Li₃AgI₄ (lithium silver iodide) (No. 31) / PBE / average volume per atom 34.1 A^3/atom
Re3NiB (P63/mmc) / r2SCAN / average volume per atom 12.5 A^3/atom
CaMnN (calcium manganese nitride) (No. 131) / r2SCAN / average volume per atom 16.2 A^3/atom
hexagonal ReB₂ / PBE / average volume per atom 9.2 A^3/atom; vs experiment: volume = 9.08 Å³/atom (diffraction)
TlMnO3 (Pnma) / r2SCAN+U / average volume per atom 11.4 A^3/atom
SiP₂ (No. 3) / r2SCAN+rVV10 / average volume per atom 18.2 A^3/atom; vs experiment: SiP2 (Pa-3): volume = 15.28 Å³/atom (diffraction)
Cs₂Ag₂CrS₄ (cesium silver chromium sulfide) (No. 72) / r2SCAN+rVV10 / average volume per atom 25.8 A^3/atom
Li2Fe3Mo3O8 (C2/m) / r2SCAN+U / average volume per atom 10.6 A^3/atom
LaBiOSe₂ (No. 166) / HSE06+D3 / average volume per atom 23.6 A^3/atom
LaOBr (No. 129) / r2SCAN+rVV10 / average volume per atom 21.2 A^3/atom; vs experiment: volume = 21.31 Å³/atom (diffraction)
Ba₂ZnBiN (barium zinc bismuth nitride) (No. 11) / r2SCAN+rVV10 / average volume per atom 32.2 A^3/atom
LiCuNiF₆ (lithium copper nickel fluoride) (No. 148) / r2SCAN+rVV10 / average volume per atom 10.5 A^3/atom
BiAuBr₆ (bismuth gold bromide) (No. 2) / r2SCAN+rVV10 / average volume per atom 31.0 A^3/atom
Ba₂SrCl₆ (barium strontium chloride) (No. 71) / r2SCAN+rVV10 / average volume per atom 30.8 A^3/atom
wurtzite-derived MnGeN₂ / r2SCAN / average volume per atom 11.8 A^3/atom
NiCrVO₅ (nickel chromium vanadium oxide) (No. 15) / r2SCAN+rVV10 / average volume per atom 11.5 A^3/atom
Li5Fe3S6 (Cm) / r2SCAN / average volume per atom 17.8 A^3/atom
PbI₂ (lead iodide) (No. 12) / PBE / average volume per atom 54.2 A^3/atom; vs experiment: PbI2 (R-3m): volume = 41.84 Å³/atom (diffraction)
Ti₃Mo₃Si₂B (No. 189) / r2SCAN / average volume per atom 14.1 A^3/atom
NiSc₇Br₁₂ (nickel scandium bromide) (No. 148) / r2SCAN+rVV10 / average volume per atom 25.9 A^3/atom
Na₂Ni₃O₆ (sodium nickel oxide) (No. 12) / r2SCAN+U / average volume per atom 10.4 A^3/atom
KScF₄ (potassium scandium fluoride) (No. 38) / r2SCAN / average volume per atom 17.3 A^3/atom; vs experiment: KScF4 (C2/m): volume = 16.71 Å³/atom (293 K, diffraction)
Sc-Pt-Ga compound Sc₄Pt₇Ga₆ (No. 229) / r2SCAN / average volume per atom 16.4 A^3/atom
Nb-Os compound Nb₂Os (No. 139) / r2SCAN / average volume per atom 16.7 A^3/atom
NbI2Cl2 (Immm) / r2SCAN+rVV10 / average volume per atom 30.4 A^3/atom
Li₂AgF₄ (lithium silver fluoride) (No. 14) / r2SCAN / average volume per atom 11.2 A^3/atom
K₂LiCoH₆ (potassium lithium cobalt hydride) (No. 225) / HSE06 / average volume per atom 11.2 A^3/atom
Pd(AsF₆)₂ (No. 2) / r2SCAN+rVV10 / average volume per atom 12.2 A^3/atom
defect chalcopyrite CdGa₂Te₄ (No. 82) / r2SCAN / average volume per atom 32.9 A^3/atom; vs experiment: volume = 31.32 Å³/atom (diffraction)
BaSiB₂O₆ (No. 14) / r2SCAN / average volume per atom 11.7 A^3/atom
CdPd3S4 (Pm-3n) / r2SCAN / average volume per atom 18.2 A^3/atom
stannite Cu₂HgSnSe₄ / r2SCAN+rVV10 / average volume per atom 24.3 A^3/atom; vs experiment: volume = 24.25 Å³/atom (diffraction)